Simulation summary

HfZrO4 (Pc) | GGA-PBE | lattice parameter along the a axis 5.105 Å | unit cell dimension b 5.075 Å | c-axis lattice parameter 5.295 Å | theoretical density 8.079 g/cm^3 | average nearest-neighbor distance 2.072 Å | conventional unit-cell parameter β 90.20 degrees
HfZr3C2Si2 (Pm) | GGA-PBEsol | DOS near EF (about ±0.4 eV) 0.296 states/eV per atom
monoclinic Sn3Ge5S4Se4 (Pm, monoclinic), nanosheet, number of layers: 2 | PBE0@PBE | calculated energy band gap 1.56 eV
monoclinic Ge2CSi5 (Pm, monoclinic) | GGA-PBEsol | average volume per atom 17.9 Å³/atom
tetragonal Ni3S4 (I4_1/amd, tetragonal), Va_Ni^× (4-fold site), 28 atoms per supercell | GGA-PBEsol | DOS near EF (about ±0.4 eV) 0.564 states/eV per atom
trigonal ordered In0.75Ga0.25Se (P3m1, trigonal), Va_In^× (site 1 of 3), 32-atom cell, chemical potentials of the pure elements | PBE+D3(BJ) | formation enthalpy 2.54 eV
orthorhombic NiFe (Fmmm, orthorhombic), Ni_Fe^× (next to 6 Fe and 6 Ni), 32 atoms per supercell | GGA-PBEsol | average outward breathing displacement of the defect's nearest neighbours -0.008 Å | greatest distance moved by any host atom 0.023 Å
rhombohedral ordered Cd0.5Zn0.5Te (R3m, rhombohedral) | r²SCAN | calculated width of the largest electronic gap close to EF 1.219 eV | calculated electronic gap between occupied and empty levels 1.219 eV
Sn2CSi (P3m1) | GGA-PBE | average volume per atom 21.9 Å³/atom
cubic Fe3O4 (F-43m, cubic) | GGA-PBEsol | lattice parameter along the a axis 8.320 Å; vs experimental value: a = 8.394 Å (diffraction)
triclinic In2Ga4P3As3 (P1, triclinic), Zn_In (next to 1 As and 3 P), 1 out of 6 | r²SCAN | lattice parameter along the a axis 6.942 Å | unit cell dimension b 6.934 Å | c-axis lattice parameter 6.953 Å | average distance from the impurity site to the 4 nearest atoms 2.427 Å | ΔV_atom/V_atom -1.489 %
monoclinic TaWS4 (Cm, monoclinic), nanosheet, 1-layer | r2SCAN+D3(BJ)-ATM | enthalpy of formation -1.06 eV atom⁻¹
rhombohedral GeSiCSn (R3m, rhombohedral), Ga_Si, 1 out of 7 | GGA-PBE | DOS near EF (about ±0.4 eV) 0.109 states/eV per atom
α-SnO (P4/nmm, tetragonal), nanosheet, number of layers: 4 | vdW-DF-C09 | conduction band minimum below the vacuum level 3.88 eV; vs experimental value: SnO (P4/nmm): electron affinity 3.8 eV (printed film about 4 nm thick, UPS)
rhombohedral PtTe (10-11) (R-3m, rhombohedral), slab thickness = 10.1 Å | GGA-PBEsol | DOS near EF (about ±0.2 eV) 0.562 states/eV per atom
monoclinic HfTaPtSe6 (Cm, monoclinic), nanosheet, number of layers: 2 | PBE+D3(BJ) (remark: doubtful) | DOS near EF (about ±0.2 eV) 0.422 states/eV per atom